Computed values

## Fe6In2SnPb3 (Imm2)
DFT-HSE06 results
remark: not the ground state
volume: 20.5 Å³/atom

## PtIr3Ge4 (Pm, No. 6), substitutional Cu on the Ir site (Cu_Ir) (site 1 of 3), 1 in 12
DFT-HSE06 results
substitution energy: 0.43 eV

## In4Se3S (Pm), neutral Se vacancy (site 1 of 3), 32-atom cell
sX-LDA results
theoretical widest gap near the Fermi level: 0.956 eV
theoretical gap between filled and empty levels: 0.956 eV

## KYO2 (P63/mmc)
N12-SX results
theoretical smallest direct gap: 5.854 eV

## Cu6PdPt (P4/mmm, No. 123), neutral Pt vacancy (V_Pt), 32-atom cell
HISS results
density of states within about 0.4 eV of the Fermi level: 0.224 states/eV per atom

## TiVWSi6 (P2)
r2SCAN+SOC results
density of states within about 0.4 eV of the Fermi level: 0.348 states/eV per atom

## RuY2Ca(110) (P4/mmm, No. 123), 9.6 Å film
DFT-r2SCAN results
work function: 3.12 eV

## AlAgSe2(11-20) (R-3m, No. 166), 5.6 Å film
DFT-HSE06 results
theoretical smallest direct gap: 2.287 eV
measured: bulk AlAgSe2 (I-42d): band gap = 2.55 eV

## AlPd2Sc4(0001) (R-3m, No. 166), 14.7 Å film
MS-B86bl results
surface energy: 0.93 J/m2

## FeNi(100) (P4/nmm, No. 129), 3.7 Å film
vdW-DF-cx results
net moment: 1.72 μB/atom

## AgCuO2 (P63/mmc), neutral Ag vacancy, 32-atom cell
PBEsol+DMFT results
largest lasting moment of a d shell in the paramagnet: 0.529 μB
largest instantaneous moment of a d shell: 1.001 μB

## AlGeTe3 (P-31m, No. 162)
rVV10 results
shear modulus (Hill average): 14.43 GPa
Young's modulus (Hill average): 37.12 GPa
elastic constant C11: 82.69 GPa
elastic constant C12: 26.58 GPa
elastic constant C13: 10.85 GPa

## W2MoTaSe8 (Pmm2, No. 25)
r2SCAN+D3(BJ) results
energy of formation: -0.72 eV/atom

## In2PAs(010) (Cm, No. 8), 10.6 Å film
DFT-PBEsol results
surface energy: 0.61 J/m2

## In2AgNi2, (0001)-oriented slab, about 10 Å thick (on the ordered crystal's own axes), with Al for the outermost In
DFT-r2SCAN results
work function: 4.56 eV

## Pb6MgS7 (P-1, No. 2), neutral Pb vacancy (V_Pb) (site 2 of 3), 28-atom cell
DFT-r2SCAN results
mean outward shift of the defect site's first shell of neighbours: 0.093 Å
largest shift of a host atom: 0.410 Å

## Al2CoTi(11-20) (R-3m, No. 166), 5.5 Å film
DFT-r2SCAN results
mean distance to the nearest neighbour: 2.491 Å
distance between the film's outermost nuclei: 4.269 Å
shortest distance between two atoms: 2.284 Å

## B2 RuTi, substitutional Pb on the Ru site (Pb_Ru), 25% Pb
DFT-r2SCAN results
lattice constant a: 3.161 Å
mean distance from the doped site to its 8 nearest neighbours: 2.738 Å
change in volume per atom: 9.602 %

## YbBi2O4Br (P4/mmm), neutral O vacancy, 32-atom cell, from the pure elements
DFT-r2SCAN results
remark: doubtful: the result may have an error that comes from the set-up or the analysis
defect formation energy: -0.31 eV

## Zn7Pt4Ba3 (P-1, No. 2), neutral Zn self-interstitial (Zn_i), 28-atom cell, from the pure elements
DFT-r2SCAN results
defect formation energy: 0.53 eV

## Ti3Hf5C8 (P1, No. 1), neutral Ti antisite on the Hf site (Ti_Hf) (site 3 of 5), 48-atom cell
r2SCAN+SOC results
density of states within about 0.4 eV of the Fermi level: 0.137 states/eV per atom

## Ge5Si (P2/m, No. 10), neutral Ge vacancy (V_Ge) (site 1 of 5), 72-atom cell, Si-rich
DFT-PBEsol results
remark: doubtful
defect formation energy: 2.41 eV

## HfTaVC2 (R3m), (11-20) surface, 7.8 Å film
DFT-HSE06 results
remark: doubtful: it includes the strain energy of another functional's geometry
surface energy: 3.22 J/m2

## FeCuAl (P4/nmm)
PET-OMat-S (machine-learned potential) results
lowest optical phonon at the zone centre (negative if imaginary): 127.9 cm⁻¹

## Zr2Ge(100) (I4/mmm, No. 139), 3.9 Å film
optPBE-vdW results
remark: doubtful: it includes the strain energy of another functional's geometry
surface energy: 1.79 J/m2

## IrV3(110) (Fm-3m, No. 225), 4.2 Å film
DFT-r2SCAN results
density of states within about 0.2 eV of the Fermi level: 1.012 states/eV per atom

## LaRhPF (P4/nmm), (101) surface, 10.7 Å film
r2SCAN+SOC results
remark: doubtful: it includes the strain energy of another functional's geometry
surface energy: 1.07 J/m2

## NiPt2CoFe4(110) (P4mm, No. 99), 5.7 Å film
DFT-PBEsol results
remark: doubtful
spin polarisation near the Fermi level: -55.65 %

## CuBaBSe3 (C2/m, No. 12)
DFT-PBEsol results
mean electron mass: 0.34 m_e

## Ga3AlInP3As2 (Cm, No. 8)
DFT-PBEsol results
mean electron mass: 0.09 m_e

## Ge15C (P1, No. 1), neutral F in an interstitial position (F_i), 32-atom cell, C-rich
DFT-PBEsol results
defect formation energy: -1.71 eV

## double perovskite NiMnLa2O6(010) (P21/c, No. 14), 8.1 Å film
r2SCAN+rVV10 results
net moment: 0.50 μB/atom